DFT results

Calculations on Na2Li4V2O7 (C2) with PBE+U yield a formation enthalpy of -2.21 eV/atom.
With PBEsol, we obtain for monoclinic Y2O3 (C2/m) a mass density of 5.564 g/cm³, an average nearest-neighbor distance of 2.221 Å, a lattice parameter a of 13.83 Å, a lattice parameter b of 3.471 Å, a lattice constant c of 8.557 Å and an angle β between the conventional lattice vectors a and c of 100.2 degrees. Measurements on Y2O3 (C2/m) find a density of 5.43 g/cm³ (monoclinic) and a = 13.892, b = 3.494, c = 8.614 Å (synchrotron powder XRD, on the paper's own axes).
Calculations on RbYCdN2 (P222) (+2.4% biaxial strain in the (100) plane, other dimensions held) with PBE0@PBE yield a calculated bandgap of 1.64 eV.
Calculations on GaAlB2N4 (Cm) with PET-OMAD-S+D3(BJ) (machine-learned potential) yield a volume per atom of 8.1 Å³/atom.
With PET-OMAD-S+D3(BJ) (machine-learned potential), we obtain for BaS2 (C2/c) (+2% equibiaxial strain in (001)) an elastic strain energy of 3.095 meV atom⁻¹ and a half-trace of the in-plane stress tensor (compression negative) of 0.877 GPa.
With PET-OMAD-S (machine-learned potential), we obtain for TiWO5 (Pmn21) a modulus of rigidity (Hill average) of 51.03 GPa, a Young's modulus (Voigt–Reuss–Hill average) of 137.3 GPa, a highest Gamma-point phonon wavenumber of the calculated cell of 976.5 cm^-1, a Hill-averaged Poisson ratio of 0.346, a polycrystalline P-wave velocity of 6.187 km/s and an isotropic aggregate VS of 3.004 km/s.
With r2SCAN+SOC, we obtain for B2 AlCo (Pm-3m) a calculated bandgap of 0.00 eV. In the lab, it shows a band gap of 0 eV (metallic, no gap).
With PET-MAD-S 1.6 (machine-learned potential), we obtain for T-La2CuO4 (I4/mmm) a volume per atom of 13.3 Å³/atom. In experiments on La2CuO4 (Cmce), the volume is 13.58 Å³/atom (diffraction).
Calculations on CaIn2C2 (P2/m) with MACE-MPA-0 (machine-learned potential) (remark: without LO-TO splitting) yield a highest optical phonon frequency at Γ of 638 cm^-1.
Calculations on ordered Ge1.5Si1.5N4 (R3) with HSE06@PBE yield a calculated bandgap of 4.61 eV.
Calculations on MgGeO3 (P4mm) with PBE+D3(BJ) (remark: doubtful) yield a hole effective mass (harmonic mean over directions) of 1.187 m₀.
Calculations on K2AuF5 (Cmcm) with PBE+D3(BJ) yield a formation enthalpy of -1.94 eV/atom.